Computed values

Task: estimate the r²SCAN result for AgAuSn8 (C222) (+2% biaxial strain in the (100) plane) (remark: doubtful).
Answer: mean density of states in a window of roughly ±0.2 eV centred on EF 0.418 states/eV per atom and E_strain 5.674 meV atom⁻¹

Task: estimate the r²SCAN result for Lu4SnN2S (P-6m2).
Answer: mean density of states in a window of roughly ±0.2 eV centred on EF 0.273 states/eV per atom

Task: estimate the HSE06@PBE result for the cadmium zinc telluride Cd3ZnTe4 (P-4m2).
Answer: theoretical Eg (direct) 1.578 eV

Task: estimate the SevenNet-l3i5 (machine-learned potential) result for Au4Cu3 (I4/mmm).
Answer: E_form 0.0 eV per atom

Task: estimate the r²SCAN result for ZrTiPd intermetallic (P4/nmm) (-0.8% (001) biaxial strain).
Answer: V/N 18 Å3/atom

Q: What does MGGAC give for Ag2B2Te2SSe (C2)?
A: The harmonic mean of the directional hole effective masses is 0.510 m0.

Q: What does PBEsol give for the yttrium scandium platinum antimonide YSc3Pt4Sb4 (P-43m) (remark: doubtful)?
A: The static dielectric constant ε0 is 21.

Task: estimate the PET-MAD-S 1.6 (machine-learned potential) result for the indium aluminum arsenide In2Al5As7 (R3m).
Answer: E_form -0.5 eV per atom

Experiment gives unstrained GaSe (P63/mmc) a volume of 24.13 Å³/atom (diffraction).
Task: estimate the HSE06+D3 result for γ-GaSe (R3m) (+1% uniaxial strain along [1-100]).
Answer: V/N 25 Å3/atom

Q: What does MACE-MPA-0 (machine-learned potential) give for Hf4InC2As (P-6m2)?
A: The bulk modulus is 146 GPa.

Task: estimate the SCAN result for the calcium selenide CaSe2 (C2/c).
Answer: theoretical bandgap 0.8 eV

Task: estimate the PET-MAD-S 1.6 (machine-learned potential) result for Lu4S4TeSe (C2/m).
Answer: V/N 27 Å3/atom

Task: estimate the LDA result for the calcium magnesium selenide CaMg2Se3 (Immm) (using the CaMg2S3 cell parameters).
Answer: theoretical Eg (direct) 2.618 eV

Q: What does HSE06 give for Rb2BiIO6 (Fm-3m) (remark: doubtful: two programs disagree under PBEsol)?
A: The theoretical bandgap is 2.4 eV.

Task: estimate the TASK result for FrTl2NbS4 (I-42m) (+0.8% uniaxial strain along [110]).
Answer: theoretical Eg (direct) 3.368 eV

Task: estimate the r2SCAN+SOC result for Rb2LaBiTe2S2 (P2/m).
Answer: V/N 36 Å3/atom

Task: estimate the PET-OMat-S (machine-learned potential) result for the cesium potassium rubidium fluoride CsK2Rb2F5 (C2/m) (ε_[001] = -2%, uniaxial).
Answer: V/N 23 Å3/atom

Q: What does mBEEF give for PbH2CdO2Cl2 (P3m1)?
A: The V/N is 17 Å3/atom.

Q: What does PBEsol give for TiTaNbIr intermetallic (F-43m) (-0.5% (001) biaxial strain)?
A: The lowest zone-center optical phonon frequency (negative if imaginary) is 158.4 1/cm.

Task: estimate the r²SCAN result for Sc3NiIn2 intermetallic (P4/mmm).
Answer: V/N 20 Å3/atom

Q: What does MS2 give for the barium copper germanide BaCuGe3 (Fmm2)?
A: The mean density of states in a window of roughly ±0.4 eV centred on EF is 0.255 states/eV per atom.

Task: estimate the PBEsol result for the zirconium scandium vanadium germanide Zr3ScV4Ge4 (I4mm).
Answer: c33 298.4 GPa, c44 98.29 GPa, νH 0.332, longitudinal sound speed in the polycrystalline material 5.786 km/s, polycrystalline shear wave velocity 2.905 km/s and θD from elastic constants 381.5 K

Task: estimate the rSCAN result for Hf2ZrS2Se4 (P3m1) (remark: doubtful: it includes the strain energy of another functional's geometry).
Answer: E_form -1.7 eV per atom

Task: estimate the PBEsol result for Cs2IrClBr5 (I4mm).
Answer: E_form -1.2 eV per atom